Volume, by material and method

nabimusaite (KCa12Si4O18(SO4)2F): calculated: r²SCAN 13.26 Å³/atom | lab: 13.40 Å³/atom (diffraction)
MoCl2 (Cmce): calculated: r2SCAN+U+rVV10 24.64 Å³/atom | lab: 24.79 Å³/atom (diffraction)
BaIrIn2 (Cmcm): calculated: GGA-PBEsol 25.02 Å³/atom; SevenNet-0 (machine-learned potential) 26.93 Å³/atom; r²SCAN 26.31 Å³/atom; GGA-PBE 26.67 Å³/atom; LDA 24.35 Å³/atom; optB86b-vdW 25.58 Å³/atom; r2SCAN+rVV10 25.69 Å³/atom; MACE-MPA-0 (machine-learned potential) 26.78 Å³/atom | lab: 25.71 Å³/atom (diffraction)
CaMgSn (Pnma): calculated: r2SCAN+rVV10 26.64 Å³/atom; GGA-PBEsol 26.27 Å³/atom; PET-OMAD-S (machine-learned potential) 26.22 Å³/atom; GGA-PBE 27.3 Å³/atom; LDA 25.21 Å³/atom; r²SCAN 26.93 Å³/atom | lab: 26.68 Å³/atom (diffraction)
huntite CaMg3(CO3)4: calculated: GGA-PBE 10.54 Å³/atom; r2SCAN+rVV10 10.03 Å³/atom; r²SCAN 10.14 Å³/atom | lab: 10.20 Å³/atom (diffraction); 10.19 Å³/atom (diffraction)
K2B12F12·4H2O (P-1): calculated: r²SCAN 11.01 Å³/atom | lab: 11.16 Å³/atom (110 K, diffraction)
CH4LiO3P (P21/c): calculated: r2SCAN+D3(BJ)-ATM 9.716 Å³/atom; r2SCAN+rVV10 9.66 Å³/atom; HSE06+D3 9.638 Å³/atom; r2SCAN+D3(BJ) 9.631 Å³/atom; rVV10 9.85 Å³/atom; SevenNet-0+D3(BJ) (machine-learned potential) 9.675 Å³/atom; HSE06+D3(BJ) 9.6 Å³/atom; MACE-MPA-0+D3(BJ) (machine-learned potential) 10.16 Å³/atom | lab: 9.95 Å³/atom (85 K, diffraction)
Li2Nd2Ge3 (Cmcm): calculated: r²SCAN 20.57 Å³/atom | lab: 20.30 Å³/atom (200 K, diffraction)
CsBePO4 (Pnma): calculated: r2SCAN0 13.98 Å³/atom; r2SCAN+rVV10 13.94 Å³/atom; r²SCAN 14.19 Å³/atom | lab: 14.15 Å³/atom (diffraction)
MnMoO4 (C2/m): calculated: r2SCAN+U 13.4 Å³/atom | lab: 14.23 Å³/atom (diffraction)
Fe3O4 (P2/m): calculated: r2SCAN+U 10.9 Å³/atom | lab: 10.55 Å³/atom (diffraction)
La2ZnRhO6 (P21/c): calculated: GGA-PBEsol 12.24 Å³/atom; GGA-PBE 12.8 Å³/atom; PET-OMat-S (machine-learned potential) 12.79 Å³/atom; r²SCAN 12.46 Å³/atom | lab: 12.50 Å³/atom (diffraction)
UO2F2 (R-3m): calculated: rVV10+SOC 15.55 Å³/atom; CHGNet 0.3.0+D3(BJ) (machine-learned potential) 16.25 Å³/atom; r²SCAN 16.63 Å³/atom; r2SCAN+rVV10+SOC 15.3 Å³/atom; rVV10 15.57 Å³/atom; r2SCAN+rVV10 15.33 Å³/atom; HSE06+D3 15.44 Å³/atom; LDA 14.55 Å³/atom | lab: 16.03 Å³/atom (diffraction)
C6H4N6O8Pb3 (C2/c): calculated: r2SCAN+rVV10 11.01 Å³/atom | lab: 11.36 Å³/atom (293 K, diffraction)
Rb2NaMoF6 (Fm-3m): calculated: r2SCAN+U 15.99 Å³/atom; r²SCAN 15.91 Å³/atom; GGA-PBEsol 15.9 Å³/atom; GGA-PBE 16.89 Å³/atom | lab: 16.08 Å³/atom (diffraction)
Ba2B10O17 (P-1): calculated: r2SCAN+D3 10.57 Å³/atom; vdW-DF3-opt2 10.61 Å³/atom; LDA 10.3 Å³/atom; r²SCAN 10.79 Å³/atom; SCAN 10.63 Å³/atom; rev-vdW-DF2 10.7 Å³/atom; BEEF-vdW 11.27 Å³/atom; HSE06+D3 10.55 Å³/atom | lab: 10.64 Å³/atom (296 K, diffraction)